Calculated properties

orthorhombic barium titanium oxide (Ba3Ti2O7) (Fmm2, orthorhombic), at 7.5 GPa
functional: DFT (PBEsol)
remark: without LO-TO splitting
highest phonon wavenumber at q = 0 (without LO–TO splitting): 649 cm-1

L12 zirconium trialuminide, at 3 GPa
functional: vdW-DF3-opt1
cell volume per atom: 16.5 Å^3/atom
measured: ZrAl3 (I4/mmm) at ambient pressure: volume 17.28 Å³/atom (diffraction)